Experiment gives TiTe2 (P-3m1) a bulk modulus of 28.6 GPa (1T, CdI2-type trigonal, powder, high-pressure synchrotron XRD). At the r2SCAN+rVV10 level, 1T-TiTe2 (P-3m1) shows a bulk modulus B of 31 GPa.

At the DFT (r2SCAN) level, Rb2PaTaO6 (P6_3/mmc) shows a bulk modulus B of 132 GPa.

According to DFT (r2SCAN), Mg3Sc2GeS4 (C2/m) has a bulk modulus B of 80 GPa.

According to DFT (r2SCAN), Sc4SiTe3 (P2/c) has a bulk modulus B of 67 GPa.

At the DFT (r2SCAN) level, Li2GeO3 (Cmc2_1) shows a bulk modulus B of 76 GPa.

At the DFT (r2SCAN) level, BaHf4N6 (Cmmm) shows a bulk modulus B of 165 GPa.

At the DFT (r2SCAN) level, KBiTe2 (C2/c) shows a bulk modulus B of 13 GPa.

According to DFT (r2SCAN), Mg11Zn4TiS16 (P1) has a bulk modulus B of 64 GPa.

At the DFT (r2SCAN) level, Gd5Si3 (P6_3/mcm) shows a bulk modulus B of 69 GPa.

At the DFT (r2SCAN) level, HfTa3N6 (P2_1/m) shows a bulk modulus B of 300 GPa.

At the r2SCAN+rVV10 level, PdCd4 (I4/m) shows a bulk modulus B of 92 GPa.

At the DFT (r2SCAN) level, K7SrAl8O15N (P-1) shows a bulk modulus B of 77 GPa.